Simulation summary

compound & symmetry & functional & remark & E_f [eV per atom] & experiment \\
\hline
Sn3S4Te2 & P3m1 & PBE+D3(BJ) & - & -0.34 & - \\
ordered BiSbSe1.5Te1.5 & C2/m & PBE+D3 & - & -0.27 & - \\
Rb2Pd3Te4 (rubidium palladium telluride) & Fddd & rVV10 & doubtful: it includes the strain energy of another functional's geometry & -0.54 & - \\
ordered In0.375Ga0.25Al0.375P & Cm & vdW-DF & - & -0.48 & - \\
Li2MnFeO4 (lithium manganese iron oxide) & Pmm2 & PBEsol & - & -1.75 & - \\
Ca6SnGeO2 & Fm-3m & PBE+D2 & doubtful: it includes the strain energy of another functional's geometry & -1.79 & - \\
Ag2KAsO4 & I-42m & r2SCAN+D4 & - & -1.17 & - \\
ordered Ba0.5Sr0.5TiO3 & Amm2 & PBE & - & -3.09 & - \\
Li2H2SeO5 & P21 & PBEsol & - & -1.40 & formation enthalpy = -1420 kJ/mol (single crystal, 298.15 K, solution calorimetry) \\
MoW2S4Se2 & Cm & PET-OMat-S+D3(BJ) (machine-learned potential) & - & -0.85 & - \\
InAlS3 (indium aluminum sulfide) & R32 & r²SCAN & doubtful: it includes the strain energy of another functional's geometry & -0.95 & - \\
ε-dititanium nitride & - & PBE & - & -1.32 & formation enthalpy = -397.4 kJ/mol, or -1.373 eV/atom (handbook value quoted as experimental) \\
PdPtS2 (palladium platinum sulfide) & P2/m & SCAN & doubtful: it includes the strain energy of another functional's geometry & -0.54 & - \\
Li5NCl2 & R-3m & r2SCAN+D3(BJ) & - & -1.34 & - \\
TaWSi4 (tantalum tungsten silicide) & Cmmm & PET-OMat-S (machine-learned potential) & - & -0.35 & - \\
Na3PN2O6 & Imm2 & revPBE & doubtful: it includes the strain energy of another functional's geometry & -1.10 & - \\
TiGeO4 & I41md & LDA & - & -2.67 & - \\
TiNbRu2 intermetallic & P4/mmm & PBEsol & - & -0.48 & - \\
Pt3S2Se4 & C2/m & PBEsol & - & -0.41 & - \\
ordered CsCdI2.5Br0.5 & I4/mmm & WC & doubtful: it includes the strain energy of another functional's geometry & -1.15 & - \\
MgMn6Ge6 (magnesium manganese germanide) & P6/mmm & r2SCAN+rVV10 & doubtful: it includes the strain energy of another functional's geometry & -0.17 & - \\
GeIn2Te4 & R-3m & rev-vdW-DF2 & - & -0.20 & - \\
α-nickel(II) sulfide & P63/mmc & vdW-DF-C09 & - & -0.52 & formation enthalpy = -92.8 kJ/mol (NiAs type, 298 K) \\
Zr2TiN3 (zirconium titanium nitride) & P2/m & rSCAN & doubtful: it includes the strain energy of another functional's geometry & -1.94 & - \\